{"compound": "rhombohedral Li8VO6", "space_group": "R-3, no. 148", "method": "DFT (PBEsol)", "largest spin moment on one atom [μB]": 0.958}
{"compound": "monoclinic NaHSO4", "space_group": "P2_1/c, no. 14", "method": "SCAN", "remark": "doubtful", "hole mass (harmonic mean over directions) [m_e]": 8.232}
{"compound": "PbZrBr6", "system": "2D slab, +3% biaxial strain in its plane", "method": "r2SCAN meta-GGA", "theoretical smallest direct gap [eV]": 3.168}
{"compound": "monoclinic HfTi2N3", "space_group": "C2/m, no. 12", "system": "+1.5% biaxial strain in the (001) plane", "method": "DFT (PBE)", "volume [Å³/atom]": 11}
{"compound": "tetragonal Tl2SnPbI6", "space_group": "P4/m, no. 83", "method": "DFT (PBE)", "density [g/cm³]": 5.346, "mean distance to the nearest neighbour [Å]": 3.275, "lattice constant a [Å]": 8.597, "lattice constant c [Å]": 6.288, "mean distance from the Tl site to its 4 nearest neighbours [Å]": 3.746}
{"compound": "MgZn3O4", "space_group": "Pmm2", "method": "GW (G0W0 from PBE)", "theoretical band gap [eV]": 2.3, "measured": "MgZn3O4 (alloy, P63mc): band gap = 3.83 eV (film, optical absorption)"}
{"compound": "trigonal Sn2GeTe3", "space_group": "P-3m1, no. 164", "method": "DFT (PBEsol)", "volume [Å³/atom]": 29}
{"compound": "ordered Bi2S1.5Se1.5", "system": "2D slab", "method": "HSE06 hybrid DFT", "theoretical smallest direct gap [eV]": 1.788}
{"compound": "IrPtNi6Si8", "space_group": "Pm", "method": "optB88-vdW", "density of states within about 0.4 eV of the Fermi level [states/eV per atom]": 0.276}
{"compound": "rhombohedral Sr2LaRuO6", "space_group": "R-3, no. 148", "method": "MACE-MPA-0 (machine-learned potential)", "lowest optical phonon at the zone centre (negative if imaginary) [cm⁻¹]": 90.83}
{"compound": "Co2GePd2Si5", "space_group": "P4mm", "method": "WC", "density of states within about 0.2 eV of the Fermi level [states/eV per atom]": 0.523}
{"compound": "rhombohedral ordered GaSe0.5S0.5", "space_group": "R3m, no. 160", "method": "SevenNet-l3i5+D3(BJ) (machine-learned potential)", "remark": "without LO-TO splitting", "highest zone-center phonon frequency [cm-1]": 308, "measured": "GaSe0.5S0.5 (alloy, layered hexagonal, P63/mmc): highest zone-centre phonon = 340 cm⁻¹ (Raman spectroscopy)"}